## Heusler NbCo2Al (Fm-3m), at 4 GPa
PBEsol results
cell volume per atom: 12.5 Å^3/atom

## bcc Ge
HSE06 results
cell volume per atom: 18.8 Å^3/atom
observed: Ge (Fd-3m): volume = 22.63 Å³/atom (diffraction)

## Cr2Hf2C3 (R3m, #160), biaxial ε∥ = +2%, (10-10) plane
r2SCAN results
cell volume per atom: 11.7 Å^3/atom

## Be2Zn2STe3 (Pmm2, #25), under an applied pressure of 0.5 GPa
PBEsol results
cell volume per atom: 22.5 Å^3/atom

## InSnPS6 (R3, #146)
PBEsol results
cell volume per atom: 20.3 Å^3/atom

## NbS2 (P-6m2, #187)
r2SCAN+D3(BJ) results
cell volume per atom: 20.9 Å^3/atom

## C8H6BrN3O2 (P-1, #2), biaxial ε∥ = +1.2%, (001) plane
r2SCAN+rVV10 results
cell volume per atom: 10.7 Å^3/atom
observed: unstrained C8H6BrN3O2 (P-1): volume = 11.27 Å³/atom (298 K, diffraction)

## BaMgIn3 (I-4m2, #119), uniaxially strained by -0.75% along [100]
BEEF-vdW results
cell volume per atom: 30.8 Å^3/atom

## TaNiGa2 (P4/mmm, #123)
HSE06 results
cell volume per atom: 14.3 Å^3/atom

## GeSi4C5 (Cm)
PET-OMat-S (machine-learned potential) results
cell volume per atom: 10.8 Å^3/atom

## C9H7N5 (P-1, #2), under an applied pressure of 1.5 GPa
r2SCAN+D3(BJ)-ATM results
cell volume per atom: 9.2 Å^3/atom
observed: C9H7N5 (P-1) at ambient pressure: volume = 10.68 Å³/atom (293 K, diffraction)

## RePd6Au2 (C2/m, #12), biaxial ε∥ = +1%, (010) plane
PET-OMat-S (machine-learned potential) results
cell volume per atom: 15.8 Å^3/atom

## CrRuFe2 (P4/mmm, #123), uniaxially strained by +0.8% along [110]
SevenNet-l3i5 (machine-learned potential) results
cell volume per atom: 11.8 Å^3/atom

## MgZr2Mo (P4/mmm, #123)
r2SCAN+rVV10 results
cell volume per atom: 20.4 Å^3/atom

## SrO2 (Pnma, #62), under an applied pressure of 10 GPa
PBEsol+D3 results
cell volume per atom: 12.4 Å^3/atom
observed: SrO2 (I4/mmm) at ambient pressure: volume = 13.76 Å³/atom (diffraction)

## Pb2H3I (P-3m1)
revTPSS results
cell volume per atom: 19.0 Å^3/atom

## Bi2O3 (P-421c), -0.5% uniaxial strain along [110]
r2SCAN results
cell volume per atom: 17.3 Å^3/atom
observed: unstrained Bi2O3 (P-421c): volume = 16.91 Å³/atom (diffraction)

## Pd6PbSb (C2/m, #12), P4/mmm ordering
MACE-MPA-0 (machine-learned potential) results
cell volume per atom: 17.2 Å^3/atom

## La2YIn3Te6 (C2/m, #12)
SevenNet-0 (machine-learned potential) results
cell volume per atom: 36.6 Å^3/atom

## RuGa2 (Fddd, #70), biaxial ε∥ = +0.5%, (001) plane
r2SCAN results
cell volume per atom: 14.1 Å^3/atom

## In3NiAl3Ge2 (P-62m)
MACE-MPA-0 (machine-learned potential) results
cell volume per atom: 19.4 Å^3/atom

## Nb4W2CoCu (R-3m, #166)
MACE-MPA-0 (machine-learned potential) results
cell volume per atom: 16.0 Å^3/atom

## Hf5ScRh4 (P4/mmm)
r2SCAN results
cell volume per atom: 18.2 Å^3/atom

## InRhF6 (R-3, #148)
HSE06 results
cell volume per atom: 13.8 Å^3/atom